Simulation summary

| Crystal | Space group | System | experiment | Functional | Remark | Result |
|---|---|---|---|---|---|---|
| tetragonal AlMg$_{2}$Sr | P4/mmm | - | - | PET-MAD-S 1.6 (machine-learned potential) | - | volume 26.6 Å³ per atom |
| monoclinic H$_{2}$PbFe$_{2}$As$_{2}$O$_{10}$ | C2/m | -3% biaxial strain parallel to (100), zero out-of-plane strain | - | GGA-PBE | - | spin polarisation near the Fermi level -20.28 %; largest spin moment on one atom 3.713 μB; mean in-plane stress, positive in tension -6.855 GPa |
| rhombohedral aluminum trihydride | R$\bar{3}$c | - | AlH3 (Pnnm): volume = 9.52 Å³/atom (293 K, diffraction) | GGA-PBE | - | volume 8.6 Å³ per atom |
| ZrMoN2 | P-3m1 | - | - | GGA-PBEsol | doubtful: it includes the strain energy of another functional's geometry | formation energy -1.04 eV per atom |
| wurtzite magnesium telluride | P6$_{3}$mc | uniaxial strain ε = +3% along [1$\bar{1}$00] | - | r²SCAN+rVV10 | - | electron effective mass 0.19 electron masses |
| cubic PdNi$_{3}$Mn$_{4}$ | Im$\bar{3}$m | under 8 GPa | - | GGA-PBE | - | density of states within about 0.4 eV of the Fermi level 0.707 states/eV per atom; largest spin moment on one atom 3.693 μB |
| LiGaS2 | P-3m1 | -1.5% biaxial strain in the (0001) plane | unstrained LiGaS2 (Pna21): band gap = 4.15 eV | GW (G0W0 from PBE) | - | calculated smallest direct gap 3.111 eV |
| hexagonal WMoS$_{2}$Se$_{2}$ | P$\bar{6}$m2 | under biaxial strain of -0.75% in the (0001) plane | - | GFN1-xTB (tight binding) | - | volume 18.0 Å³ per atom |
| cubic YHg | Pm$\bar{3}$m | - | - | r²SCAN | - | density of states within about 0.2 eV of the Fermi level 0.737 states/eV per atom; mean Fermi velocity 4.978 10⁵ m/s; shear modulus (Hill average) 31.48 GPa; Young's modulus (Hill average) 82.65 GPa; elastic constant C11 101.7 GPa; elastic constant C12 59.48 GPa |
| tetragonal RhPt$_{7}$ | P4/mmm | - | - | MACE-MPA-0 (machine-learned potential) | without LO-TO splitting | highest zone-center phonon 179 cm⁻¹ |
| KCo2Hg9 | P6/mmm | +2% uniaxial strain along [1-100] | - | PET-OMat-S (machine-learned potential) | - | volume 25.2 Å³ per atom |
| RbAlO2 | Pna21 | - | RbAlO2 (Fd-3m): volume = 15.47 Å³/atom (diffraction) | GGA-PBE | - | volume 16.1 Å³ per atom |
| Hf2NbO6 | P-3m1 | - | - | GGA-PBE | - | formation energy -3.07 eV per atom |
| cubic Zr$_{3}$HfO$_{8}$ | Pm$\bar{3}$m | - | - | HSE06 | - | calculated band gap 5.04 eV |
| hexagonal Co$_{6}$CdGe$_{6}$ | P6/mmm | - | - | MACE-MPA-0 (machine-learned potential) | - | formation energy -0.10 eV per atom |
| orthorhombic Ag$_{5}$PS$_{4}$Cl$_{2}$ | Amm2 | under biaxial strain of +0.8% in the (010) plane | - | GGA-PBE | - | lowest optical phonon at the zone centre (negative if imaginary) 17.84 cm⁻¹; mean electronic relative permittivity 6.202; long-wavelength refractive index (mean over directions) 2.490 |